DFT results

* trigonal Sn3GeS2Se6 [P3m1, #156], -1.2% uniaxial strain along [1-100]: r2SCAN+D3(BJ)-ATM calculated band gap Eg 0.2 eV
* rhombohedral NaBrCl2 [R-3m, #166]: HISS (remark: doubtful: it relaxed to a cell whose proportions differ from the given one's by over 8%) calculated band gap Eg 3.9 eV
* AuAlS2 [I-42d]: TASK calculated band gap Eg 2.0 eV
* Si: r2SCAN0 calculated band gap Eg 1.9 eV; vs experiment: band gap 1.12 eV (diamond cubic, 300 K, absorptance spectroscopy with Tauc analysis)
* orthorhombic In2Al3As3Sb2 [Imm2, #44]: DD-r2SCANH+SOC calculated band gap Eg 1.0 eV
* monoclinic Zr3N4 (zirconium nitride) [C2/m, #12]: PBEsol calculated band gap Eg 0.8 eV; vs experiment: Zr3N4 (cubic Th3P4 type, I-43d): band gap 1.6 eV (direct; spectroscopy combined with theory, soft X-ray spectroscopy)
* Cu3ZnGa2 [P4/mmm]: v2-sregTM calculated band gap Eg 0.0 eV
* orthorhombic Hf-Ti-Nb-Pd compound HfTiNbPd [Cmm2, #35]: PBEsol+DMFT calculated band gap Eg 0.0 eV